Computed values

Compound; Space group; Case; expt.; Theory; Remark; Result
rhombohedral AlInO₃; R3m; (0001) plane strained biaxially by +1.2%; -; PW91; doubtful; hole mass (harmonic mean over directions) 1.721 m_e
ZrCoP; F-43m; -; -; PBEsol; -; "hole mass (harmonic mean over directions) 1.217 m_e; shear modulus (Hill average) 89.28 GPa; Young's modulus (Hill average) 230.5 GPa; elastic constant C11 319.8 GPa; elastic constant C12 115.4 GPa"
cubic AlAu₂Hf; Fm3̄m; lattice parameters set to HfAu₂In values; -; r2SCAN; -; "density of states within about 0.2 eV of the Fermi level 0.299 states/eV per atom; mean Fermi velocity 8.385 10⁵ m/s"
cubic CdBa; Pm3̄m; -; -; revPBE+D3(BJ); -; "density of states within about 0.2 eV of the Fermi level 0.726 states/eV per atom; mean Fermi velocity 6.174 10⁵ m/s"
CaMg2N2; P-3m1; -; band gap = 3.25 eV (powder, optical reflectance); GW (G0W0 from PBE); -; computed band gap 3.18 eV
HfFeSi; Pnma; -; -; PBEsol; -; bulk modulus 198 GPa
Ag2AlGaTe4; I-4; -; -; r²SCAN+rVV10; -; hole mass (harmonic mean over directions) 0.224 m_e
tetragonal Mo₂Ti; I4/mmm; -; -; PET-OMat-S (machine-learned potential); -; bulk modulus 189 GPa
211 MAX phase AlNb₂C; -; +1.2% [0001] uniaxial strain; -; PBE; -; "density of states within about 0.2 eV of the Fermi level 0.412 states/eV per atom; energy relative to the unstrained cell 1.410 meV/atom; uniaxial stress, positive in tension 2.678 GPa"
tetragonal Li₂CAs₂; I4/mmm; -; -; LDA; -; lowest optical phonon at the zone centre (negative if imaginary) 37.35 cm⁻¹
cubic ZnO; F4̄3m; -2.4% [110] uniaxial strain; unstrained ZnO (zinc blende, F-43m): band gap = 3.27 eV; HSE06@PBE; -; computed smallest direct gap 2.421 eV
tetragonal TiSi₂C₃; I4̄m2; (001) plane strained biaxially by -0.5%; -; PBEsol; -; "energy relative to the unstrained cell 0.649 meV/atom; mean in-plane stress, positive in tension -1.716 GPa"
WC-type NbN; -; -; "a = 2.95, c = 2.772 Å (WC type, N-deficient, NbN0.80-NbN0.90); NbN (δ, cubic, B1 (rock-salt), Fm-3m): density = 8.2 g/cm³ (directly measured density)"; PBEsol; -; "lattice constant a 2.934 Å; lattice constant c 2.855 Å; density 8.342 g/cm³; mean distance to the nearest neighbour 2.215 Å"
trigonal ZrSiC₂; P3m1; -1.2% [112̄0] uniaxial strain; -; rSCAN; -; hole mass (harmonic mean over directions) 0.358 m_e
cubic TaC; -; under 12 GPa pressure; TaC (NaCl type, Fm-3m) at ambient pressure: resistivity = 30 μΩ cm; r2SCAN; -; resistivity at 300 K 16.2 μΩ cm
tetragonal AgTi₂; I4/mmm; -; -; PBEsol; -; resistivity at 300 K 26.1 μΩ cm
cubic Rb₄ClF₃; Pm3̄m; -; -; PBEsol+D3; -; energy of formation -2.67 eV per atom
rhombohedral ordered Si₀.₅Sn₀.₅; R3̄m; -; -; PBEsol; -; "transverse speed of sound in a polycrystal 2.099 km/s; elastic Debye temperature 234.8 K"
D022 Al₃Ti; I4/mmm; -; -; PBE; -; "density of states within about 0.2 eV of the Fermi level 0.435 states/eV per atom; mean Fermi velocity 4.646 10⁵ m/s"
cubic ordered Al₀.₇₅Ga₀.₂₅As; P4̄3m; -; -; PBEsol; -; volume 22.9 Å³ per atom
tetragonal WRu₂Ta₃; P4/mmm; -; -; PBEsol; -; resistivity at 300 K 56.6 μΩ cm
rhombohedral Ba₂N; R3̄m; -; -; r2SCAN; -; "resistivity times mean free path, ρλ (in the basal plane) 27.02 10⁻¹⁶ Ω m²; resistivity times mean free path, ρλ (along c) 216.5 10⁻¹⁶ Ω m²"
YGaN2; P3m1; -; -; PET-OMat-S (machine-learned potential); -; lowest optical phonon at the zone centre (negative if imaginary) 115.0 cm⁻¹
orthorhombic Cu₃Al; Pmmm; lattice parameters set to NiCu₃ values; -; PBEsol; -; resistivity at 300 K 3.0 μΩ cm
Rb; I4/mmm; -; Rb (Im-3m): plasma energy = 3.65 eV (from optical plasma edge, core polarisation neglected); PBEsol; -; "density of states within about 0.2 eV of the Fermi level 0.887 states/eV per atom; mean Fermi velocity 7.317 10⁵ m/s; Drude plasma energy (mean over directions) 3.805 eV; Drude plasma energy (in the basal plane) 3.802 eV; Drude plasma energy (along c) 3.812 eV; resistivity times mean free path, ρλ (mean over directions) 24.79 10⁻¹⁶ Ω m²"
ilmenite SnMgO₃; -; -; -; HSEsol; -; computed smallest direct gap 4.510 eV
cubic AuCs; Pm3̄m; (110) plane strained biaxially by +1.6%; -; SevenNet-0+D3(BJ) (machine-learned potential); -; "energy relative to the unstrained cell 1.570 meV/atom; mean in-plane stress, positive in tension 0.389 GPa"
tetragonal TiSnHfN₃; I4mm; -; -; PET-OMat-S (machine-learned potential); -; "elastic constant C44 67.05 GPa; Poisson's ratio (Hill average) 0.245; longitudinal speed of sound in a polycrystal 5.508 km/s; transverse speed of sound in a polycrystal 3.200 km/s; elastic Debye temperature 462.3 K"
rhombohedral Hf₂YB₆; R3̄m; -; -; PBEsol; -; "density of states within about 0.4 eV of the Fermi level 0.172 states/eV per atom; shear modulus (Hill average) 226.0 GPa; Young's modulus (Hill average) 511.9 GPa; highest zone-centre vibration of the computed cell 794.7 cm⁻¹; energy of mixing from YB2 and HfB2 in the P6/mmm structure 20.38 meV/atom; Poisson's ratio (Hill average) 0.133"
rhombohedral ordered GeS₀.₅Te₀.₅; R3m; (0001) plane strained biaxially by +1.5%; -; rev-vdW-DF2; -; computed band gap 0.60 eV
trigonal AlBPSb; P3m1; -; -; PBEsol; -; "transverse speed of sound in a polycrystal 3.780 km/s; elastic Debye temperature 465.1 K"
cristobalite-type BAsO4; I-4; -; -; PET-OMat-S (machine-learned potential); -; "mean lattice thermal conductivity at 300 K 43.75 W/(m K); lattice thermal conductivity across the c axis at 300 K 45.34 W/(m K); lattice thermal conductivity along the c axis at 300 K 40.58 W/(m K); mean lattice thermal conductivity at 300 K with a single isotope of each element 43.89 W/(m K)"